| compound | symmetry | system | theory | remark | result | expt. |
|---|---|---|---|---|---|---|
| NaBiS2 | Fdd2, No. 43 | (010) surface, 8.8 Å thin film | PBE+D3(BJ) | - | calculated smallest direct gap 1.223 eV | NaBiS2 (alloy, Fm-3m): band gap 1.4 eV (nanostructure, optical absorption) |
| GeSi2C2Sn | P3m1 | - | DFT-PBEsol | - | density of states within about 0.4 eV of the Fermi level 0.144 states/eV per atom | - |
| TaNbCN | R-3m, No. 166 | (11-20) surface, 4.7 Å thin film | DFT-r2SCAN | - | density of states within about 0.2 eV of the Fermi level 0.579 states/eV per atom | - |
| In3GaSe4 | P3m1 | neutral Ga vacancy, 32-atom cell | PBE+D4+U | doubtful | net spin moment of the cell 0.334 μB; largest spin moment on one atom 0.030 μB | - |
| ZB InP | - | (110) surface, 16.6 Å thin film | vdW-DF2 | - | electron affinity 4.3 eV | electron affinity 4.38 eV (single crystal, (110) face, photoelectric threshold minus gap) |
| BeZn5O6 | P31m, No. 157 | - | MACE-MPA-0 (machine-learned potential) | - | shear modulus (Hill average) 49.77 GPa; Young's modulus (Hill average) 133.0 GPa; highest zone-centre vibration of the computed cell 672.7 cm⁻¹; energy of mixing from BeO and ZnO in the P63mc structure 28.94 meV/atom; Poisson's ratio (Hill average) 0.336; longitudinal speed of sound in a polycrystal 6.187 km/s | - |
| MgZn2S3 | Cc, No. 9 | - | DFT (LDA) | - | formation energy -1.1 eV per atom | - |
| In2Ga4As5Sb | P3m1, No. 156 | - | DFT-r2SCAN | - | formation energy -0.3 eV per atom | - |
| Bi3SbO2S4 | - | nanosheet | PBEsol+D3(BJ) | doubtful: it includes the strain energy of another functional's geometry | energy of mixing from Sb2OS2 and Bi2OS2 as such sheets -18.26 meV/atom | - |
| LuCoGa5 | P4/mmm, No. 123 | - | DFT-PBE | - | lattice constant a 4.190 Å; lattice constant c 6.756 Å | a = 4.146, c = 6.708 Å (HoCoGa5 type) |
| ordered SnS1.5Se0.5 | P-1, No. 2 | neutral interstitial S (S_i), 24-atom cell, μ_i = μ_i(pure element) | DFT (LDA) | - | formation energy 1.3 eV | - |
| NaCl-type LaSb | - | (001) surface, 13.1 Å thin film | DFT-PBE | - | work function 3.8 eV | - |
| InGaAs2 | R3m | neutral As vacancy (next to 1 Ga and 3 In), 32-atom cell, from the pure elements | DFT-PBE | - | formation energy 2.1 eV | - |
| PdAu | - | (11-20) film, about 7 Å thick ({110} on the underlying cubic axes), with Ag for the outermost Pd | DFT-PBE | - | work function 4.8 eV | - |
| HfTiNbN3 | Imm2, No. 44 | (010) surface, 4.4 Å thin film | DFT-PBEsol | - | surface energy 1.6 J/m² | - |
| ordered In0.5Ga0.5AlO3 | R3, No. 146 | Zn-for-Ga substitution (ZnGa), sublattice concentration 1/4 | DFT-PBE | doubtful | net spin moment of the cell 1 μB | - |
| α-La | - | (0001) surface, 21.2 Å thin film | AM05 | - | surface energy 0.9 J/m² | - |
| alpha-CsCl | - | (110) surface, 5.7 Å thin film | DFT-r2SCAN | - | calculated smallest direct gap 5.215 eV | bulk CsCl (Pm-3m): band gap 8.0 eV |
| TaW | - | slab model of the (100) surface, t ≈ 8 Å, outermost Ta atoms replaced with Nb | DFT-PBEsol | - | density of states within about 0.2 eV of the Fermi level 1.035 states/eV per atom | - |
| ordered Sc0.4In0.2Al0.4N | R3m, No. 160 | Co-for-Al substitution (CoAl) (site 2 of 2), sublattice concentration 1/8 | AM05 | - | calculated widest gap near the Fermi level 0.883 eV; calculated gap between filled and empty levels 0.883 eV | - |
| CsKPtCl3Br3 | R3m, No. 160 | (11-20) surface, 11.2 Å thin film | r2SCAN+D3(BJ)-ATM | - | ionization potential 7.0 eV | - |
| Li3AuH4O4 | Cm | sheet, 1 layer | PBE0@PBE | doubtful | ionization potential 4.7 eV | - |
| InGaAlN3 | Cm, No. 8 | +1.5% biaxial strain in the (11-20) plane | DFT-PBE | - | lattice constant a 5.408 Å; lattice constant b 3.053 Å; lattice constant c 7.723 Å | - |
| rhombohedral In2O3 | - | (0001) surface, 4.9 Å thin film | DFT-PBEsol | - | mean distance to the nearest neighbour 2.031 Å; distance between the film's outermost nuclei 3.125 Å; shortest distance between two atoms 1.999 Å | - |
| CuAl4 | Immm, No. 71 | (001) surface, 7.0 Å thin film | DFT-PBEsol | - | work function 4.1 eV | - |
| SbVSe4 | P-6m2 | W substituting for V, under +2% of biaxial strain in the (0001) plane (on the ordered crystal's own axes), 1 in 4 | PET-OMat-S (machine-learned potential) | doubtful: it includes the strain energy of another functional's geometry | substitution energy 0.8 eV | - |
| NaYO2 | R-3m | - | DFT (LDA) | - | calculated smallest direct gap 4.108 eV | - |
| MgZnSnO4 | Imma, No. 74 | - | PW91 | - | mean electron effective mass 0.21 electron masses | - |
| ordered Hf0.5Ti0.5VO4 | Cmm2, No. 35 | neutral vanadium vacancy (Vac_V) (site 1 of 2), 24-atom cell, μ_i = μ_i(pure element) | DFT-r2SCAN | doubtful: it includes the strain energy of another functional's geometry | formation energy 8.3 eV | - |
| gamma-TaNO | - | (001) surface, 6.4 Å thin film | DFT-r2SCAN | doubtful: it includes the strain energy of another functional's geometry | surface energy 1.2 J/m² | - |
| ordered W0.5Mo0.5SSe | Cm, No. 8 | nanosheet, 2-layer stack | PBE+D3(BJ) | - | calculated smallest direct gap 1.445 eV | W0.5Mo0.5SSe (alloy, P63/mmc): optical gap 1.74 eV (nanostructure, UV-Vis absorbance) |
| Nb | - | slab model of the (110) surface, t ≈ 12 Å, outermost Nb atoms replaced with Mn | DFT-PBE | - | calculated band gap 0.0 eV | - |